DFT results

## CGe2Sn3 (space group Cm, no. 8)
r²SCAN results
V/N: 24.1 Å³/atom

## PtCoNi2Si8 (space group Cm)
GGA-PBE results
crystal density: 5.924 g/cm³
⟨dNN⟩: 2.340 Å
a: 12.92 Å
b-axis length: 3.879 Å
lattice parameter c: 6.762 Å
lattice parameter β (conventional cell): 99.53 degrees

## O5Sn2Zn3 (space group Imm2, no. 44)
r²SCAN results
electron effective mass: 0.47 m_0

## Br2LiNa (space group P4/mmm, no. 123)
AM05 results
remark: doubtful
directionally averaged hole effective mass (harmonic mean): 1.232 m_0

## AlGaO3 (space group R3c, no. 161), ε_biax = -1.5% in the (0001) plane
GGA-PBE results
theoretical E_gap: 4.19 eV
expt.: AlGaO3 (alloy, R-3c): band gap = 6.45 eV (film, XPS energy-loss onset)

## O7Sc2SiTi (space group Cm, no. 8)
LAK results
theoretical E_gap: 4.62 eV

## LaNbO4 (space group Cmmm), at 1.5 GPa
GGA-PBE results
V/N: 14.9 Å³/atom
expt.: LaNbO4 (C2/c) at ambient pressure: volume = 13.85 Å³/atom (diffraction)

## cubic tantalum monocarbide
LAK results
average DOS within approximately ±0.2 eV of the Fermi level: 0.301 states/eV per atom
⟨vF⟩: 10.18 10⁵ m/s
polycrystalline shear modulus in the Voigt-Reuss-Hill approximation: 227.7 GPa
Hill-averaged Young's modulus: 555.5 GPa
C11: 730.5 GPa
C12: 130.6 GPa
expt.: shear modulus = 220 GPa (B1, 300 K), Young's modulus = 560 GPa, C11 = 595 GPa (B1, single crystal, ultrasonics), C12 = 150 GPa (B1, single crystal, neutron data)